When Eu1 In2 O4 (Fd-3m, cubic) is calculated with r2SCAN+rVV10, the calculated bandgap energy is 0.11 eV.

We ran HSE on RbTiPS5 (C2/m) and found that its calculated bandgap energy is 2.16 eV.

When Au1 Na1 Te2 (P4/mbm, tetragonal) is calculated with HSE, the calculated bandgap energy is 0.77 eV.

When Ag2 Rb1 S4 V1 (Ama2, orthorhombic) is calculated with HSE, the calculated bandgap energy is 1.90 eV.

When BaHf0.5Ti0.5O3 (alloy, amorphous) is measured, the optical gap is 4.6 eV (film, spectroscopic ellipsometry). When Ba2 Hf1 O6 Ti1 (P4mm, tetragonal) is calculated with r²SCAN, the calculated bandgap energy is 2.94 eV.

When Al6 Ti3 Zn1 (Cmmm, orthorhombic) (spin polarization neglected) is calculated with r²SCAN, the calculated bandgap energy is 0.00 eV.

Experiment gives Be2 O4 Si1 (R-3) a band gap of 8.5 eV (single crystal, 300 K, estimate from VUV reflection and luminescence excitation spectra). We ran HSE on Be2 O4 Si1 (Cmmm, orthorhombic) and found that its calculated bandgap energy is 9.46 eV.

When Mg(OH)2·H2O (P1, triclinic) is calculated with r2SCAN+D3, the calculated bandgap energy is 4.37 eV.

When Nb1 Se1 Te1 (P3m1, trigonal) is calculated with r2SCAN+D4, the calculated bandgap energy is 0.00 eV.

When Li2MgZnP2 (I-42d) is calculated with r2SCANh, the calculated bandgap energy is 2.16 eV.

When Ba1 Li1 O4 P1 (I-4, tetragonal) is calculated with DD-r2SCANH with spin-orbit coupling, the calculated bandgap energy is 9.07 eV.

We ran HSE on H2 Mn1 Se2 (Fdd2, orthorhombic) and found that its calculated bandgap energy is 3.80 eV.

We ran HSE on Ba1 O6 Sr1 Tc2 (P4/mmm, tetragonal) and found that its calculated bandgap energy is 2.86 eV.

We ran r2SCANh on In1 Rh1 S3 (R-3, rhombohedral) and found that its calculated bandgap energy is 1.69 eV.

We ran r2SCAN+rVV10 on NbO2Cl (Pnma) and found that its calculated bandgap energy is 2.96 eV.

We ran r2SCAN+D4 on Ag2 P1 S3 (P-1, triclinic) and found that its calculated bandgap energy is 1.58 eV.